First-principles data

crystal & space group & case & experiment & functional & remark & average volume per atom [Å^3/atom] \\
\hline
rhombohedral CrF$_{6}$Pb & R-3m & - & - & DFT-PBEsol & - & 13 \\
SrMg3La2 & P4/mmm & - & - & MACE-MPA-0 (machine-learned potential) & - & 33 \\
monoclinic AlIn$_{2}$Ir$_{2}$ & C2/m & - & - & DFT-r2SCAN & - & 18 \\
hexagonal C$_{2}$Mo$_{4}$PSi & P-6m2 & - & - & PET-OMAD-S (machine-learned potential) & - & 12 \\
cubic AlCu & Pm-3m & +1.6% biaxial strain parallel to (001) & unstrained AlCu (C2/m): volume = 14.03 Å³/atom (diffraction) & BEEF-vdW & - & 13 \\
GaAl2N3 & I4/mmm & -1.6% biaxial strain in the (001) plane & - & DFT-r2SCAN & - & 8 \\
CuPt-ordered AsIn$_{2}$Sb & - & - & - & DFT-r2SCAN & - & 32 \\
MgTaCu2 & P4/mmm & - & - & DFT (LDA) & - & 14 \\
hexagonal CGaNbTi & P6$_{3}$mc & - & - & DFT-HSE06 & - & 14 \\
ZrAuZn & P63/mmc & - & - & DFT-r2SCAN & - & 18 \\
tetragonal AsBa$_{2}$Cs$_{2}$Sb & P4mm & at a pressure of 0.5 GPa & - & DFT (LDA) & - & 43 \\
trigonal S$_{3}$Se$_{2}$TeZn$_{6}$ & P3m1 & +1.5% biaxial strain parallel to (0001) & - & Stillinger-Weber (force field) & - & 23 \\
La2ScSn2 & Immm & - & - & DFT (LDA) & - & 29 \\
rhombohedral CGeY$_{2}$ & R-3m & - & - & DFT (LDA) & - & 20 \\
tetragonal Al$_{5}$AsP$_{4}$ & I-4m2 & at a pressure of 1 GPa & - & DFT-PBEsol & - & 21 \\
orthorhombic O$_{8}$Si$_{2}$TiZr & Immm & - & - & DFT (LDA) & - & 9 \\
monoclinic PbSSnTe & P2/m & - & - & SCAN & - & 29 \\
Ba4SbICl4 & Cm & +1.5% uniaxial strain along [010] & - & DFT-r2SCAN & - & 39 \\
BeO & P42/mnm & -1.2% biaxial strain in the (001) plane & unstrained BeO (P42/mnm): volume = 6.97 Å³/atom (diffraction) & r²SCAN+rVV10 & - & 7 \\
monoclinic C$_{2}$HgN$_{2}$S$_{2}$ & C2/m & at a pressure of 0.5 GPa & C2HgN2S2 (C2/m) at ambient pressure: volume = 20.12 Å³/atom (diffraction) & optPBE-vdW & - & 20 \\
orthorhombic CHf$_{4}$N$_{3}$ & Pmmm & - & - & AM05 & - & 12 \\
orthorhombic PbSn$_{2}$Te$_{3}$ & Immm & - & - & DFT-PBEsol & doubtful: it relaxed to a cell whose proportions differ from the given one's by over 8% & 32 \\
Co2CdGe2 & C2/m & - & - & DFT (LDA) & - & 14 \\
Bi2O2Te & I4/mmm & +0.8% biaxial strain in the (110) plane & - & DFT-HSE06 & - & 20 \\
rhombohedral AlAs$_{4}$In$_{3}$ & R3m & +0.8% uniaxial deformation along [11-20] & - & DFT-PBEsol & - & 27 \\
orthorhombic Mn$_{2}$OSe & Fdd2 & - & - & DFT-r2SCAN & - & 17 \\
tetragonal CuPd$_{5}$Ti$_{2}$ & I4/mmm & -3.6% biaxial strain parallel to (001) & - & DFT-PBEsol & - & 14 \\
Ag2CuTaTe4 & P-42m & under 1.5 GPa & - & r²SCANh & - & 29 \\
orthorhombic PtY$_{2}$Zn & Amm2 & - & - & DFT-PBEsol & - & 22 \\
AgZnGaSe3 & Cm & - & - & PET-MAD-S 1.6 (machine-learned potential) & - & 24 \\
cubic CdNi$_{4}$Yb & F-43m & -3% biaxial strain parallel to (111) & - & SevenNet-0 (machine-learned potential) & - & 14 \\
orthorhombic SiTa & Pnma & - & - & DFT (LDA) & - & 15 \\